Calculated properties

With self-consistent phonons (a learned potential corrected by r2SCAN, on DFT's structure as the potential relaxed it when warm), we obtain for Y3GaC (Pm-3m, No. 221) (temperature: 300) a lowest static frequency in the superlattice at 300 K by SCPH in a potential corrected to r2SCAN of -23 cm⁻¹, a static frequency of the softest mode that doubles the cell at 300 K by SCPH in a potential corrected to r2SCAN of -23 cm⁻¹, a static frequency of the lowest optical mode at Γ at 300 K by SCPH in a potential corrected to r2SCAN of 98 cm⁻¹, an anharmonicity σ, with zero-point motion, at 300 K by SCPH in a potential corrected to r2SCAN of 0.32, a volume at 300 K by SCPH in a potential corrected to r2SCAN of 23.03 Å³ per atom and an anharmonicity σ, without zero-point motion, at 300 K by SCPH in a potential corrected to r2SCAN of 0.31.

Calculations on CuBe (P2_13, No. 198) (temperature: 300) with self-consistent phonons (a learned potential corrected by r2SCAN, on DFT's structure as the potential relaxed it when warm) yield a lowest static frequency in the superlattice at 300 K by SCPH in a potential corrected to r2SCAN of 67 cm⁻¹, a static frequency of the softest mode that doubles the cell at 300 K by SCPH in a potential corrected to r2SCAN of 94 cm⁻¹, a static frequency of the lowest optical mode at Γ at 300 K by SCPH in a potential corrected to r2SCAN of 137 cm⁻¹, an anharmonicity σ, with zero-point motion, at 300 K by SCPH in a potential corrected to r2SCAN of 0.23, a volume at 300 K by SCPH in a potential corrected to r2SCAN of 9.95 Å³ per atom and a vibrational free energy at 300 K by SCPH in a potential corrected to r2SCAN of 24.2 meV per atom. In experiments on CuBe (Pm-3m), the volume is 9.82 Å³/atom (diffraction).

With self-consistent phonons (a learned potential corrected by r2SCAN+rVV10, on DFT's structure as the potential relaxed it when warm), we obtain for Tl2ReTcS4 (R-3, No. 148) (temperature: 300) a lowest static frequency in the superlattice at 300 K by SCPH in a potential corrected to r2SCAN of 13 cm⁻¹, a static frequency of the softest mode that doubles the cell at 300 K by SCPH in a potential corrected to r2SCAN of 13 cm⁻¹, a static frequency of the lowest optical mode at Γ at 300 K by SCPH in a potential corrected to r2SCAN of 14 cm⁻¹, an anharmonicity σ at 300 K by SCPH in a potential corrected to r2SCAN+rVV10 of 0.18, a volume at 300 K by SCPH in a potential corrected to r2SCAN of 23.01 Å³ per atom and a vibrational free energy at 300 K by SCPH in a potential corrected to r2SCAN of -22.6 meV per atom.

Calculations on NaIrSe2 (P-3m1) (temperature: 300) with self-consistent phonons (a learned potential corrected by r2SCAN+rVV10, on DFT's structure as the potential relaxed it when warm) yield a lowest static frequency in the superlattice at 300 K by SCPH in a potential corrected to r2SCAN of 33 cm⁻¹, a static frequency of the softest mode that doubles the cell at 300 K by SCPH in a potential corrected to r2SCAN of 33 cm⁻¹, a static frequency of the lowest optical mode at Γ at 300 K by SCPH in a potential corrected to r2SCAN of 125 cm⁻¹, a static frequency of the lowest optical mode at Γ, if it's polar, at 300 K by SCPH in a potential corrected to r2SCAN of 125 cm⁻¹, an anharmonicity σ at 300 K by SCPH in a potential corrected to r2SCAN+rVV10 of 0.16 and a volume at 300 K by SCPH in a potential corrected to r2SCAN of 20.46 Å³ per atom.

With self-consistent phonons (a learned potential corrected by r2SCAN, on DFT's structure as the potential relaxed it when warm), we obtain for La6MgIn (Fm-3m, No. 225) (temperature: 300) a lowest static frequency in the superlattice at 300 K by SCPH in a potential corrected to r2SCAN of 24 cm⁻¹, a static frequency of the softest mode that doubles the cell at 300 K by SCPH in a potential corrected to r2SCAN of 25 cm⁻¹, a static frequency of the lowest optical mode at Γ at 300 K by SCPH in a potential corrected to r2SCAN of 24 cm⁻¹, an anharmonicity σ, with zero-point motion, at 300 K by SCPH in a potential corrected to r2SCAN of 0.33, a volume at 300 K by SCPH in a potential corrected to r2SCAN of 33.63 Å³ per atom and a vibrational free energy at 300 K by SCPH in a potential corrected to r2SCAN of -89.4 meV per atom.

With self-consistent phonons (a learned potential corrected by r2SCAN, on DFT's structure as the potential relaxed it when warm), we obtain for Pt3Cu2ZnH2 (P4/mmm) (temperature: 300) a lowest static frequency in the superlattice at 300 K by SCPH in a potential corrected to r2SCAN of 29 cm⁻¹, a static frequency of the softest mode that doubles the cell at 300 K by SCPH in a potential corrected to r2SCAN of 29 cm⁻¹, a static frequency of the lowest optical mode at Γ at 300 K by SCPH in a potential corrected to r2SCAN of 52 cm⁻¹, an anharmonicity σ, with zero-point motion, at 300 K by SCPH in a potential corrected to r2SCAN of 0.49, a volume at 300 K by SCPH in a potential corrected to r2SCAN of 11.18 Å³ per atom and a vibrational free energy at 300 K by SCPH in a potential corrected to r2SCAN of -0.4 meV per atom.

Calculations on Tl2PtSiS4 (I4/mcm) (temperature: 300) with self-consistent phonons (a learned potential corrected by r2SCAN+rVV10, on DFT's structure as the potential relaxed it when warm) yield a lowest static frequency in the superlattice at 300 K by SCPH in a potential corrected to r2SCAN of 14 cm⁻¹, a static frequency of the softest mode that doubles the cell at 300 K by SCPH in a potential corrected to r2SCAN of 15 cm⁻¹, a static frequency of the lowest optical mode at Γ at 300 K by SCPH in a potential corrected to r2SCAN of 14 cm⁻¹, a static frequency of the lowest optical mode at Γ, if it's polar, at 300 K by SCPH in a potential corrected to r2SCAN of 14 cm⁻¹, an anharmonicity σ at 300 K by SCPH in a potential corrected to r2SCAN+rVV10 of 0.23 and a vibrational free energy at 300 K by SCPH in a potential corrected to r2SCAN of -29.6 meV per atom.

With self-consistent phonons (a learned potential corrected by r2SCAN, on DFT's structure as the potential relaxed it when warm), we obtain for NaAg3Sc4S8 (R-3m, No. 166) (temperature: 300) a lowest static frequency in the superlattice at 300 K by SCPH in a potential corrected to r2SCAN of 26 cm⁻¹, a static frequency of the softest mode that doubles the cell at 300 K by SCPH in a potential corrected to r2SCAN of 28 cm⁻¹, a static frequency of the lowest optical mode at Γ at 300 K by SCPH in a potential corrected to r2SCAN of 33 cm⁻¹, a static frequency of the lowest optical mode at Γ, if it's polar, at 300 K by SCPH in a potential corrected to r2SCAN of 33 cm⁻¹, an anharmonicity σ, with zero-point motion, at 300 K by SCPH in a potential corrected to r2SCAN of 0.32 and a vibrational free energy at 300 K by SCPH in a potential corrected to r2SCAN of -21.5 meV per atom.